First-principles data

Task: estimate the HSE06+D3 result for In3O2(OH)4F (P21).
Answer: calculated bandgap energy 3.15 eV

Task: estimate the DFT-HSE06 result for Sr5Ge2Po2 (Cmce).
Answer: calculated bandgap energy 1.33 eV

Q: What does DFT-PBEsol give for MgZrRh2 (Fm-3m)?
A: The calculated bandgap energy is 0.00 eV.

Q: What does DFT-HSE06 give for W6MoSi14N28 (R3)?
A: The calculated bandgap energy is 2.54 eV.

Task: estimate the r2SCANh result for CaCu8Cd15In7BS32 (P1).
Answer: calculated bandgap energy 1.36 eV

Q: What does DFT-HSE06 give for ullmannite-type IrSbSe (P213)?
A: The calculated bandgap energy is 1.92 eV.

Q: What does r2SCAN+rVV10 give for ThPS (P4/nmm)?
A: The calculated bandgap energy is 0.00 eV.
As measured, ThPS (P4/nmm) has a band gap of 0 eV (metallic, no gap).

Task: estimate the DFT-HSE06 result for Hg5Cd11P32 (P1).
Answer: calculated bandgap energy 1.11 eV

Task: estimate the DFT-HSE06 result for ThMo6Te8 (R-3).
Answer: calculated bandgap energy 0.77 eV

Q: What does r2SCAN+rVV10 give for RhSiTe (P-3m1)?
A: The calculated bandgap energy is 0.00 eV.

Q: What does r2SCAN+U give for fluorite-type manganese(II) fluoride?
A: The calculated bandgap energy is 4.11 eV.
In experiments on MnF2 (rutile, P42/mnm), the band gap is 9.0 eV.

Task: estimate the r2SCAN+U result for Fe2O(PO4) (C2/c).
Answer: calculated bandgap energy 0.45 eV

Task: estimate the r2SCANh result for Ag7Cu8GaAl16S32 (Cm).
Answer: calculated bandgap energy 2.18 eV

Task: estimate the DFT-r2SCAN result for Ta2CN (P6_3/mmc).
Answer: calculated bandgap energy 0.00 eV

Task: estimate the DFT-HSE06 result for CaCdS2 (R-3m).
Answer: calculated bandgap energy 3.46 eV

Q: What does DFT-r2SCAN give for BaRh2Zn2 (I4/mmm)?
A: The calculated bandgap energy is 0.00 eV.

Task: estimate the DFT-r2SCAN result for LiMg2BeGa3Te8 (P-4).
Answer: calculated bandgap energy 1.92 eV

Q: What does DFT-HSE06 give for Na8Li2H(CH3)(CN2)4 (P-1)?
A: The calculated bandgap energy is 4.93 eV.

Q: What does DFT-HSE06 give for W10S19 (Pmc21)?
A: The calculated bandgap energy is 0.46 eV.

Task: estimate the DFT-HSE06 result for Co2RuO6 (R-3).
Answer: calculated bandgap energy 2.19 eV

Q: What does DFT-HSE06 give for Tl8Al4Si2Te3Se11 (P1)?
A: The calculated bandgap energy is 1.32 eV.

Q: What does r2SCAN+D4 give for Cd2SF2 (Cc)?
A: The calculated bandgap energy is 1.45 eV.

Task: estimate the r2SCANh result for Ag16Hg7PdGe8S32 (P1).
Answer: calculated bandgap energy 1.59 eV

Task: estimate the DFT-HSE06 result for Ca12CoMn3Zr16O48 (P1).
Answer: calculated bandgap energy 4.25 eV

Task: estimate the DFT-HSE06 result for Tm3YS6 (R3) (remark: 4f levels left out).
Answer: calculated bandgap energy 3.47 eV

Q: What does DFT-HSE06 give for SrTa4O11 (P6_322)?
A: The calculated bandgap energy is 5.12 eV.

Task: estimate the DFT-HSE06 result for CdIn31P31Te (R3m).
Answer: calculated bandgap energy 1.36 eV

Q: What does DFT-r2SCAN give for Ir9Si5 (P-3m1)?
A: The calculated bandgap energy is 0.00 eV.

Task: estimate the DFT-HSE06 result for Ga8Sb3Se8 (P-3).
Answer: calculated bandgap energy 1.07 eV

Q: What does DFT-HSE06 give for Si3As4Te12 (I-43d)?
A: The calculated bandgap energy is 2.24 eV.

Q: What does DFT-r2SCAN give for RuBe2 (P-62m)?
A: The calculated bandgap energy is 0.00 eV.
When RuBe2 (phase not stated) is measured, the band gap is 0 eV (a metal, no gap).

Task: estimate the r2SCAN+U result for SrMn4(PO4)6 (P2_1).
Answer: calculated bandgap energy 1.85 eV